Calculations on Nb3W5 (Im-3m) with OFR2 yield a computed electronic band gap of 0.00 eV. With SCAN+rVV10, we obtain for tetragonal Mg1 P1 Rb1 (P4/nmm, #129) a heat of formation of -0.79 eV atom⁻¹. Calculations on orthorhombic Cu5 Ga1 (Cmmm, #65) (-1% biaxial strain in the (001) plane) with DFT (PBEsol) (remark: without LO-TO splitting) yield a highest phonon wavenumber at q = 0 (without LO–TO splitting) of 241 cm^-1. With vdW-DF-cx, we obtain for cubic Al1 Co1 Li1 V1 (F-43m, #216) (+2.4% biaxial strain in the (001) plane) a cell volume per atom of 12.1 Å³/atom. Calculations on HfRu2Ge (P4/mmm) with DFT (PBEsol) yield a Hill shear modulus of 98.89 GPa, a Young's modulus (Voigt–Reuss–Hill average) of 259.8 GPa, a C$_{11}$ of 337.3 GPa, a C$_{12}$ of 178.1 GPa, a C$_{13}$ of 177.3 GPa and a C$_{33}$ of 348.3 GPa. Calculations on tetragonal Al3 N1 P2 (P-4m2, #115) with r2SCAN meta-GGA yield a cell volume per atom of 16.5 Å³/atom. Calculations on tetragonal Li1 O4 Rb1 W1 (I-4, #82) with HSE06 hybrid DFT yield a heat of formation of -2.26 eV atom⁻¹. Calculations on tetragonal Al1 Mn1 (P4/mmm, #123) with DFT-LDA yield a magnetization M of 0.88 μ_B/atom. Calculations on tetragonal Hf3 In1 Zn2 (P4/mmm, #123) with HSE06 hybrid DFT yield a DOS near E$_F$ (about ±0.2 eV) of 0.628 states/eV per atom, a Hill shear modulus of 45.49 GPa, a Young's modulus (Voigt–Reuss–Hill average) of 119.6 GPa, a C$_{11}$ of 141.4 GPa, a C$_{12}$ of 97.80 GPa and a C$_{13}$ of 86.26 GPa. With rVV10, we obtain for trigonal Hf1 Mo1 Se3 Te1 (P3m1, #156) (remark: without LO-TO splitting) a highest phonon wavenumber at q = 0 (without LO–TO splitting) of 279 cm^-1. Calculations on tetragonal ordered Ba$_{0.5}$Sr$_{0.5}$TaO$_3$ (P4/mmm, #123) with MACE-MPA-0 (machine-learned potential) yield a C$_{44}$ of 51.79 GPa, a Poisson's ratio from the Hill-averaged bulk and shear moduli of 0.317, a polycrystalline longitudinal elastic wave velocity v$_l$ of 5.680 km/s, a polycrystalline transverse sound velocity of 2.941 km/s and a Debye temperature Θ$_D$ from the average sound velocity of 409.1 K. Calculations on tetragonal Si1 Sr1 Y1 (P4/nmm, #129) with r2SCAN meta-GGA yield a ρλ along the c-axis of 21.91 10⁻¹⁶ Ω m². With MACE-MPA-0 (machine-learned potential), we obtain for hexagonal Au2 Mg1 Sc1 Si2 (P-6m2, #187) (remark: without LO-TO splitting) a highest phonon wavenumber at q = 0 (without LO–TO splitting) of 270 cm^-1. Experimentally, unstrained ZnSnP2 (I-42d) has a = 5.65, c = 11.3 Å. Experimentally, unstrained ZnSnP2 (chalcopyrite, I-42d) has a density of 4.53 g/cm³ (from lattice constants). Calculations on chalcopyrite ZnSnP$_2$ (+3% uniaxial strain along [110]) with r2SCAN meta-GGA yield an a-axis lattice constant of 5.736 angstrom, a length of lattice vector c of 11.16 angstrom, a calculated density of 4.452 g cm⁻³, a mean nearest-neighbour distance of 2.418 angstrom, a shortest center-to-vertex distance in the Zn coordination polyhedron of 2.383 angstrom and a distance from zinc to the furthest atom in its first coordination sphere of 2.409 angstrom. With r2SCAN meta-GGA, we obtain for Heusler TaNi$_2$Ga a DOS near E$_F$ (about ±0.2 eV) of 0.507 states/eV per atom and a mean magnitude of the group velocity on the Fermi surface of 4.027 10⁵ m/s. When unstrained Si3N4 (P63/m) is measured, the volume is 10.39 Å³/atom (200 K, diffraction). Calculations on beta-Si$_3$N$_4$ (+1% biaxial strain in the (0001) plane) with DFT-LDA yield a cell volume per atom of 10.4 Å³/atom. With PET-OMat-S (machine-learned potential), we obtain for Co2Ag3 (R-3m) a C$_{44}$ of 27.60 GPa, a Poisson's ratio from the Hill-averaged bulk and shear moduli of 0.357, a polycrystalline longitudinal elastic wave velocity v$_l$ of 4.086 km/s, a polycrystalline transverse sound velocity of 1.929 km/s and a Debye temperature Θ$_D$ from the average sound velocity of 261.1 K. Calculations on monoclinic Ag2 Hg1 Se2 Si1 Te2 (Pc, #7) with MACE-MPA-0 (machine-learned potential) yield a bulk modulus of 37 GPa. With MACE-MPA-0 (machine-learned potential), we obtain for Ti3MnAu8 (Immm) a polycrystalline transverse sound velocity of 2.100 km/s and a Debye temperature Θ$_D$ from the average sound velocity of 271.8 K. Calculations on monoclinic Li1 Na1 Se3 Zr1 (C2/m, #12) (+1.6% biaxial strain in the (001) plane, other dimensions held) with HSE06 hybrid DFT yield a computed electronic band gap of 2.01 eV. Calculations on orthorhombic Hf3 Pt8 Ta1 (Immm, #71) with r2SCAN meta-GGA yield a calculated density of 18.64 g cm⁻³, a mean nearest-neighbour distance of 2.757 angstrom, an a-axis lattice constant of 4.843 angstrom, a unit-cell parameter b of 8.627 angstrom, a length of lattice vector c of 9.712 angstrom and an average distance from Hf to its 10 nearest neighbors of 2.828 angstrom. Calculations on cubic Si1 W1 (P2$_1$3, #198) with MACE-MPA-0 (machine-learned potential) yield a minimum optical phonon frequency ω$_{min}$ at the Γ point (imaginary modes negative) of 86.22 cm^-1. Calculations on Sn3Ge5 (P-4m2) (-1.5% biaxial strain in the (110) plane) with HSE06 hybrid DFT yield a ΔE vs. the undeformed cell of 4.131 meV atom⁻¹ and a mean in-plane stress σ$_∥$ (positive = tensile) of -1.662 GPa. With DFT (PBEsol), we obtain for CsCl-type CaPd a DOS near E$_F$ (about ±0.2 eV) of 0.402 states/eV per atom, a Hill shear modulus of 20.95 GPa, a Young's modulus (Voigt–Reuss–Hill average) of 56.57 GPa, a C$_{11}$ of 78.93 GPa, a C$_{12}$ of 55.01 GPa and a C$_{44}$ of 30.48 GPa.